Simulation summary

[PBEsol] LaBiSc2O6 (R3): stiffness matrix element C13 = 70.51 GPa, stiffness matrix element C33 = 149.4 GPa, stiffness matrix element C44 = 64.60 GPa, Poisson's ratio (Voigt–Reuss–Hill average) = 0.281, speed of sound (longitudinal, polycrystalline) = 5.648 km/s, isotropic aggregate VS = 3.117 km/s
[M05] alpha-quartz germania (P3_121), shear strain of +4.5% between the [1-100] and [11-20] directions: calculated band-gap energy = 6.49 eV [measured: unstrained GeO2 (hexagonal, quartz type, P3121): band gap = 6.6 eV]
[HSE06] LiPbN (P6_3mc): mean atomic volume = 17.2 A^3/atom
[PBEsol] hexagonal lithium antimonide (P6_3/mmc): mean atomic volume = 19.3 A^3/atom [measured: volume = 19.88 Å³/atom (diffraction)]
[r²SCAN] MgIn2SnO6 (R3), uniaxially strained by +0.5% along [1-100]: static dielectric constant ε0 = 11.2
[r²SCAN] La2Ge2Se (R-3m): DOS within ~0.2 eV of EF = 0.349 states/eV per atom
[HISS] TiNbAgAl5 (P4/mmm), on the lattice of TiNbCuAl5: calculated band-gap energy = 0.00 eV
[PET-OMat-S (machine-learned potential)] NaHg2GaS4 (I-42m): lowest optical phonon frequency at Γ (imaginary shown as negative) = 18.81 cm-1
[r2SCAN+D3(BJ)-ATM] Si2N2O (Cmc21), +1.6% biaxial strain in the (100) plane: mean atomic volume = 12.1 A^3/atom [measured: unstrained Si2N2O (Cmc21): volume = 11.81 Å³/atom (diffraction)]
[PBEsol] Rb2AuBi (Cmcm): bulk modulus B = 14 GPa
[r²SCAN] KBiTe2 (R3m), pressurized to 3 GPa: static dielectric constant ε0 = 26.6
[HSE06] B1 titanium monocarbide, uniaxially strained by +0.5% along [110]: lowest optical phonon frequency at Γ (imaginary shown as negative) = 519.0 cm-1
[PET-OMAD-S (machine-learned potential)] AlAsTe2 (R3m): stiffness matrix element C44 = 25.02 GPa, Poisson's ratio (Voigt–Reuss–Hill average) = 0.284, speed of sound (longitudinal, polycrystalline) = 3.439 km/s, isotropic aggregate VS = 1.890 km/s, elastic-constant Debye temperature TD = 213.6 K
[PBEsol] Si3C (P-3m1) (remark: without LO-TO splitting): maximum zone-center phonon frequency (no LO-TO splitting) = 734 cm-1
[HISS+SOC] BaMgHg2Al2 (P-3m1): DOS within ~0.2 eV of EF = 0.328 states/eV per atom
[HISS] FrScSe2 (R-3m): mean atomic volume = 29.7 A^3/atom
[r2SCAN+D3(BJ)] Sr3CuAg2As3 (R32): formation energy per atom = -0.90 eV atom⁻¹
[r2SCAN+SOC] TaRe2S5Se (P3m1): total magnetic moment per atom = 0.15 μ_B/atom
[SCAN] NbTi5C6 (P-3m1): DOS within ~0.4 eV of EF = 0.202 states/eV per atom
[optB86b-vdW] L12 Au3Ni: mean atomic volume = 15.8 A^3/atom
[evGW@r2SCAN] KBrF2 (P6_3/mmc): calculated band-gap energy = 7.94 eV
[PBEsol] LaYSc2Au4Ga4 (C2/m) (remark: without LO-TO splitting): maximum zone-center phonon frequency (no LO-TO splitting) = 243 cm-1
[PBEsol] PtCu2Al (P2/m): mean atomic volume = 13.0 A^3/atom
[MS2] Cu2ZnI4 (I-42m): me* = 0.25 m_0
[MACE-MPA-0 (machine-learned potential)] Au2Cu2SnIn (I4mm): lowest optical phonon frequency at Γ (imaginary shown as negative) = 34.24 cm-1
[TASK] ordered Si0.5Ge0.5 (Amm2): calculated minimum direct energy gap = 1.140 eV
[optB88-vdW] PdIn (Pm-3m): DOS within ~0.2 eV of EF = 0.400 states/eV per atom, average Fermi velocity = 8.876 10⁵ m/s
[r2SCAN+D3(BJ)] Y2LuF3Br6 (C2/m): average distance between Y and its 2 nearest neighbours = 2.155 Å, average distance between Lu and its 2 nearest neighbours = 2.118 Å
[PBEsol] InAl3P4 (P3m1): lowest optical phonon frequency at Γ (imaginary shown as negative) = 56.26 cm-1, relative permittivity εr (electronic contribution, averaged over directions) = 8.866, polarization-averaged long-wavelength refractive index = 2.978, optical birefringence (extraordinary minus ordinary) = 0.087
[PBEsol] CuAgSiSe3 (P2_1) (remark: doubtful): relative permittivity εr (electronic contribution, averaged over directions) = 10.99, polarization-averaged long-wavelength refractive index = 3.315
[PET-OMat-S (machine-learned potential)] Mg2AuZn3 (R-3m) (remark: without LO-TO splitting): maximum zone-center phonon frequency (no LO-TO splitting) = 265 cm-1
[r²SCAN] Ta4Rh3Au (I4/mmm): formation energy per atom = -0.38 eV atom⁻¹